Calculated properties

1. α-bismuth, -1% equibiaxial strain in (0001): vdW-DF atomic volume 41.0 Å3/atom; vs measured: unstrained Bi (R-3m): volume = 35.38 Å³/atom (diffraction)
2. chalcopyrite CdGeAs2 [I-42d]: DFT (r2SCAN) atomic volume 25.3 Å3/atom
3. silica [C2], -2% equibiaxial strain in (001): HSE06@PBE calculated direct band gap 7.568 eV; vs measured: unstrained SiO2 (P42/mnm): optical gap = 8.75 eV (single crystal, 290 K, optical absorption threshold)
4. tin rhenium selenide (SnReSe4) [P2/m], 1 GPa: DFT (PBE) density of states within about 0.2 eV of the Fermi energy 0.642 states/eV per atom, maximum spin magnetic moment on a single atom 0.000 μB
5. indium monoselenide, 2D sheet: DFT-LDA ionization potential 6.20 eV
6. C5 Nb1 Si4 [R3m]: DFT (PBE) calculated density 3.920 g/cm³, nearest-neighbor distance averaged over all atoms 1.920 Å, lattice parameter a 3.135 Å, unit-cell parameter c 39.62 Å, mean distance d_avg of the 4 nearest atoms from the Nb site 2.080 Å
7. tungsten vanadium nitride (WVN2) [P4/mmm]: MACE-MPA-0 (machine-learned potential) (remark: without LO-TO splitting) highest optical phonon frequency at Γ 387 cm⁻¹
8. VReSTe3 [P3m1], at 4 GPa: r2SCAN+D3(BJ) atomic volume 20.8 Å3/atom
9. intermetallic TiNbCu2 [P4mm]: DFT (r2SCAN) density of states within about 0.2 eV of the Fermi energy 0.465 states/eV per atom, average v_F 3.833 10⁵ m/s
10. Pt [Fm-3m]: optB86b-vdW atomic volume 15.4 Å3/atom; vs measured: volume = 15.08 Å³/atom (diffraction)
11. AlGa2SbAs2 [P3m1]: hybrid DFT (HSE06) calculated direct band gap 0.688 eV
12. OsNi2Si [Fm-3m], on the lattice of MnNi2Si: SevenNet-l3i5 (machine-learned potential) (remark: without LO-TO splitting) highest optical phonon frequency at Γ 197 cm⁻¹
13. intermetallic NiCuAl [F-43m]: DFT (PBEsol) atomic volume 13.8 Å3/atom
14. ruthenium zirconium nitride (Ru2ZrN3) [I4/mmm]: DFT (PBEsol) net spin moment 0.20 μB/atom
15. chromium indium nitride (Cr3InN4) [Pm-3m]: SevenNet-l3i5 (machine-learned potential) (remark: not the ground state) E_f -0.02 eV/atom
16. fcc hafnium: DFT (PBEsol) calculated density 13.80 g/cm³, nearest-neighbor distance averaged over all atoms 3.120 Å, lattice parameter a 4.413 Å, mean distance d_avg of the 12 nearest atoms from the Hf site 3.120 Å; vs measured: Hf (hex, P63/mmc): density = 13.1 g/cm³